In the lab, GaSe (P63mc) shows a band gap of 3.5 eV (film, 1 layer, 77 K, scanning tunnelling spectroscopy). We ran HSE06@PBE on a sheet of δ-GaSe (1-layer) and found that its theoretical smallest direct gap is 2.954 eV.